Br2CoH4O2 [C2/m, #12]; LDA; largest spin moment on one atom: 2.407 μB
ordered Ga0.25Al0.75N [P21, #4], Ge at the Ga position (Ge_Ga), 1/4 substitution; r²SCAN; substitution energy: 3.4 eV
Y6CuSe3S2 [C2/m], (010) surface, 5.9 Å film; HISS (remark: doubtful: it includes the strain energy of another functional's geometry); surface energy: 1.0 J/m²
(100) NiRuW2 surface [I4/mmm, #139], thickness t = 3.8 Å; GGA-PBEsol; work function: 4.5 eV
K3NaO2 [P-3m1]; optB86b-vdW (remark: doubtful: it includes the strain energy of another functional's geometry); energy of mixing from Na2O and K2O in the P-3m1 structure: 5.948 meV/atom
Al2C3W5 [R-3m, #166], Re at the W position (Re_W) (site 3 of 3), 1/20 substitution; rev-vdW-DF2 (remark: doubtful: it includes the strain energy of another functional's geometry); substitution energy: 0.2 eV
As5Ga2In4Sb [P1, #1], neutral In vacancy (V_In) (site 1 of 4), 24-atom cell, μ_i = μ_i(pure element); r²SCAN (remark: doubtful); formation energy: 3.6 eV
(110) BV surface [I41/amd, #141], thickness t = 5.3 Å; r²SCAN; mean distance to the nearest neighbour: 1.987 Å; distance between the film's outermost nuclei: 4.146 Å; shortest distance between two atoms: 1.761 Å
C2TaZr, (010) slab, about 9 Å thick, with aluminum in place of the outermost tantalum; GAM; work function: 4.0 eV
LuO2Rb [P63/mmc, #194], neutral Li interstitial (Li_i), 32-atom supercell; HSE; calculated widest gap near the Fermi level: 4.909 eV; calculated gap between filled and empty levels: 0.000 eV
wurtzite InN [P63mc], (10-10) surface, 9.2 Å film; GGA-PBEsol; surface energy: 1.3 J/m²
BiGe2Y2 [P4/mbm, #127], Sb at the Bi position (Sb_Bi), 1/6 substitution; HSE; density of states within about 0.4 eV of the Fermi level: 0.435 states/eV per atom
Ca2GaIr2Si [P4mm, #99], Mg at the Ca position (Mg_Ca) (8-fold site), 1/8 substitution; HISS; density of states within about 0.4 eV of the Fermi level: 0.272 states/eV per atom
BeO [P42/mnm, #136], Pt at the Be position (Pt_Be), 6.25% Pt substitution; HSE (remark: doubtful); calculated widest gap near the Fermi level: 2.198 eV [lab value: undoped BeO (wurtzite, P63mc): band gap 10.6 eV]
Ge2MnPdSr [I-4m2, #119]; rev-vdW-DF2 (remark: doubtful: it includes the strain energy of another functional's geometry); formation energy: -0.5 eV per atom
O6Ta2Ti [P42/mnm, #136], neutral Ti vacancy (V_Ti), 36-atom supercell; r²SCAN+rVV10; density of states within about 0.4 eV of the Fermi level: 0.215 states/eV per atom; spin polarisation near the Fermi level: 52.65 %; net spin moment of the cell: 3.99 μB; largest spin moment on one atom: 0.856 μB
BrSbTe [P3m1, #156]; rVV10; bulk modulus: 27 GPa
CuFeSe2 [P-42m, #111], Cd at the Cu position (Cd_Cu) (6-fold site), 1/8 substitution; r²SCAN+rVV10; net spin moment of the cell: 0.999 μB; largest spin moment on one atom: 3.470 μB
Ba2MnS3 [Pnma, #62]; HISS (remark: not the ground state); calculated widest gap near the Fermi level: 3.011 eV; calculated gap between filled and empty levels: 3.011 eV; largest spin moment on one atom: 4.482 μB [lab value: ordered moment 3.38 μB (orthorhombic Pnma, single crystal, for Mn, 4 K, single-crystal neutron diffraction)]
AuNb2 [P4/nmm, #129]; HISS+SOC; calculated band gap: 0.0 eV
AlAuTi [F-43m, #216], Hg at the Al position (Hg_Al), 1/8 substitution; GGA-PBEsol (remark: doubtful: the moment doesn't fit the electron count, so bands are partly filled on this k-mesh); calculated widest gap near the Fermi level: 0.459 eV; calculated gap between filled and empty levels: 0.000 eV
N8Nb3TaZn2 [R-3m, #166]; mBEEF; hole mass (harmonic mean over directions): 0.265 m_e
HfPt2Se8Ti, Al at the Pt position (Al_Pt) (site 1 of 2) in a sheet, 1/4 substitution; HSE; calculated widest gap near the Fermi level: 1.084 eV; calculated gap between filled and empty levels: 0.000 eV
ZrSe2 [R-3m], sheet, 2 layers; r²SCAN+D3(BJ)-ATM (remark: doubtful); mean electron effective mass: 0.40 electron masses